Computed values

When AlGaAs2 (Cc, no. 9) is calculated with PET-OMAD-S (machine-learned potential), the energy relative to the Cm order is -0.051 meV/atom.

When fcc nickel is calculated with r²SCAN, the magnetic moment is 0.71 μB per atom. As measured, it has a saturation moment per atom of 0.6 μB (bulk).

We ran GGA-PBE on InSc4N5 (Immm, no. 71) (+1.6% isotropic strain within the (010) plane) and found that its lattice constant a is 3.282 Å, its lattice constant b is 4.511 Å, its lattice constant c is 16.34 Å, its density is 5.006 g/cm³, its mean distance to the nearest neighbour is 2.252 Å and its shortest distance from In to its first shell of neighbours is 2.256 Å.

When PdHg2Zn (Pmm2) is calculated with revPBE, the density of states within about 0.2 eV of the Fermi level is 0.364 states/eV per atom and the mean Fermi velocity is 8.691 10⁵ m/s.

When yttrium monosilicide (Fm-3m, no. 225) is calculated with SevenNet-0 (machine-learned potential), the volume is 24.8 Å³ per atom.

When Al2InP2As (Imm2, no. 44) is calculated with PET-OMAD-S (machine-learned potential), the lowest optical phonon at the zone centre (negative if imaginary) is 75.23 cm⁻¹.

When CoCu5 (P4/mmm) is calculated with EAM (force field), the lowest optical phonon at the zone centre (negative if imaginary) is 84.71 cm⁻¹.

We ran PBE+U on perovskite CrInO3 and found that its lattice constant a is 5.441 Å, its lattice constant b is 7.719 Å and its lattice constant c is 5.256 Å. Measurements on it find a = 5.354, b = 7.548, c = 5.16 Å (1.5 K, neutron powder diffraction, on the paper's own axes).

We ran GGA-PBE on AlNiZr (P-62m, no. 189) (+2% equibiaxial strain in (11-20), other strain components zero) and found that its calculated band gap is 0.00 eV.

We ran r²SCAN on Sn6Cu2Pd3Co (P-3m1, no. 164) (under uniaxial strain of -1% in the [0001] direction) and found that its energy relative to the unstrained cell is 0.444 meV/atom and its uniaxial stress, positive in tension is -1.040 GPa.

When aluminum monoselenide (C2/m, no. 12) is calculated with LDA, the volume is 24.6 Å³ per atom.

We ran GGA-PBEsol on MgSc2O4 (Fd-3m) and found that its formation energy is -3.37 eV per atom.

We ran r²SCAN on VPbO3 (P4mm, no. 99) (+0.75% isotropic strain within the (001) plane) and found that its lattice constant a is 3.819 Å, its lattice constant c is 4.662 Å, its density is 7.475 g/cm³, its mean distance to the nearest neighbour is 1.941 Å, its shortest distance from O to its first shell of neighbours is 1.657 Å and its longest distance from O to its first shell of neighbours is 1.990 Å. As measured, unstrained VPbO3 (layered tetragonal perovskite, P4mm) has a = 3.8, c = 4.67 Å (powder, diffraction).

We ran SCAN on Zr2Hf2Si3Ge (Pm, no. 6) (+1.2% isotropic strain within the (001) plane) and found that its density of states within about 0.2 eV of the Fermi level is 0.248 states/eV per atom.

We ran GGA-PBE on CoAl (R-3m) (spins ferromagnetic) (remark: doubtful: it includes the strain energy of another functional's geometry) and found that its formation energy is -0.21 eV per atom. When CoAl (CsCl type, Pm-3m) is measured, the formation enthalpy is -26.4 kcal/mol.

We ran r²SCAN on Ruddlesden–Popper FeSr2O3F (alternating spin-up and spin-down (001) planes) and found that its calculated band gap is 0.00 eV.

When CaSrF4 (R-3m, no. 166) (+3% equibiaxial strain in (0001), other strain components zero) is calculated with GGA-PBEsol (remark: without LO-TO splitting), the highest zone-center phonon is 306 cm⁻¹.

When MoZrN2 (P-6m2, no. 187) (+1% isotropic strain within the (0001) plane) is calculated with LDA, the density of states within about 0.2 eV of the Fermi level is 0.580 states/eV per atom and the mean Fermi velocity is 2.804 10⁵ m/s.

We ran MACE-MPA-0 (machine-learned potential) on Ni4Co3Fe3 (P4mm, no. 99) and found that its elastic constant C44 is 128.8 GPa.

We ran r²SCAN on VZrC2 (P4/mmm, no. 123) (+1.5% isotropic strain within the (001) plane) and found that its volume is 11.4 Å³ per atom.

When MoWO6 (Amm2, no. 38) (+3.6% shear, axes [100] and [010]) is calculated with GW (G0W0 from PBE), the calculated band gap is 2.32 eV.

We ran r²SCAN on TiZrSr2O6 (Fm-3m, no. 225) (under uniaxial strain of -3% in the [001] direction) and found that its density is 5.299 g/cm³, its mean distance to the nearest neighbour is 2.121 Å, its shortest distance from Ti to its first shell of neighbours is 1.890 Å, its longest distance from Ti to its first shell of neighbours is 1.973 Å and its mean transverse strain is 0.667 %.

We ran MACE-MPA-0 (machine-learned potential) on sodium bismuth sulfide (I41/amd, no. 141) and found that its energy relative to the P4/mmm structure is -72.79 meV/atom.

When Ga2BAs3 (P3m1, no. 156) (+1% isotropic strain within the (0001) plane) is calculated with MACE-MPA-0 (machine-learned potential), the lowest optical phonon at the zone centre (negative if imaginary) is 58.50 cm⁻¹.

We ran GGA-PBE on Mg4STe3 (P-4m2, no. 115) (+0.75% isotropic strain within the (001) plane) and found that its energy relative to the unstrained cell is 0.381 meV/atom and its mean in-plane stress, positive in tension is 0.264 GPa.

We ran CHGNet 0.3.0 (machine-learned potential) on FeMn2CSn (P4/mmm, no. 123) (under uniaxial strain of +3% in the [100] direction) and found that its volume is 12.1 Å³ per atom.

When W2Nb2SSe7 (Pm, no. 6) (-2% isotropic strain within the (001) plane) is calculated with PBE+D3(BJ), the calculated band gap is 0.00 eV.

We ran r²SCAN on MoAg (P4/nmm) (remark: doubtful: it includes the strain energy of another functional's geometry) and found that its formation energy is 0.44 eV per atom.

We ran GGA-PBEsol on Sn4PbS5 (I4/mmm, no. 139) (under uniaxial strain of -1% in the [110] direction) and found that its mean transverse strain is 0.087 %.

When BiTaNa2O6 (P4/mmm, no. 123) (under uniaxial strain of -1% in the [100] direction) is calculated with GGA-PBEsol, the volume is 13.5 Å³ per atom.

We ran PET-OMat-S (machine-learned potential) on Cu3Al5 (Pmm2) (-2.25% uniaxial strain along [001]) and found that its volume is 14.2 Å³ per atom.

When Mo5HfCN5 (P3m1, no. 156) is calculated with PET-OMAD-S (machine-learned potential), the volume is 10.1 Å³ per atom.